Simulation summary

Compound; Symmetry; System; observed; Method; Remark; Calculated E_g [eV]
SnS; Cmc21; freestanding sheet, 2L; SnS (orthorhombic monolayer, Pnma): optical gap = 1.4 eV (monolayer, UV-visible absorption); HISS; -; 2.2
Ti3CoPd2; P4/mmm; -; -; HISS; -; 0.0
Mg3Zn3B2N6; I4mm; -; -; vdW-DF3-opt2; -; 0.0
ordered In0.5Ga0.5O (10-10); R-3m; 5.2 Å slab; -; DFT (LDA); -; 0.0
TaPtSe2Te2; Pm; freestanding sheet, layer number N = 1; -; rev-vdW-DF2; -; 0.0
beta-CuI; P-3m1; freestanding sheet, 3L; bulk CuI (F-43m): band gap = 2.95 eV; HISS+SOC; -; 3.3
NbW2Mo; -; (010)-oriented film, with a thickness of about 9 Å, orientation given in the ordered crystal's own axes; -; hybrid DFT (HSE06); -; 0.0
Ba5Ca; P4/mmm; -; -; r2SCAN+SOC; -; 0.0
Ti5NbAl6 (001); Immm; 17.8 Å slab; -; hybrid DFT (HSE06); -; 0.0
Mg3YSc3 (0001); P63/m; 5.2 Å slab; -; r2SCAN+D3(BJ)-ATM; -; 0.0
Au8AgZn6 (10-11); R-3; 11.9 Å slab; -; HSE12s; -; 0.0
Co2PdNi (11-20); P-6m2; 5.1 Å slab; -; DFT-PBEsol; -; 0.0
Ti2NiAu (110); P4mm; 6.7 Å slab; -; hybrid DFT (HSE06); -; 0.0
Ti8Cd2CuAg; Pmm2; -; -; HISS; -; 0.0
La2HfZrPt2 (001); Ibam; 9.3 Å slab; -; hybrid DFT (HSE06); -; 0.0
ScHfSn; -; (100)-oriented film, t_film ≈ 8 Å, surface ∥ parent {110}_tet, Ti replacing the outermost Sc; -; HSE12; -; 0.0
Mg4Rh2IrAu; C2/m; -; -; hybrid DFT (HSE06); -; 0.0
K2TlPO4; Imm2; -; -; DFT (r2SCAN); -; 4.2
Au6AgSn8 (10-11); R-3; 13.1 Å slab; -; HISS; -; 0.0
V3Cu; Cmmm; (010) surface, 7.8 Å film; -; hybrid DFT (HSE06); -; 0.0
HfTi2Al4; I4/mmm; -; -; SOGGA; -; 0.0
Cu3Zn (111); Pm-3m; 4.2 Å slab; -; DFT-PBEsol; -; 0.0
Ba3NbSn2O9; P-3m1; -; -; hybrid DFT (HSE06); -; 0.0
CoTeO3; Pnma; (001) surface, 10.5 Å film; -; DFT-PBEsol; "not the ground state; doubtful: the gap is so narrow that the bands may be crossed or inverted"; 0.0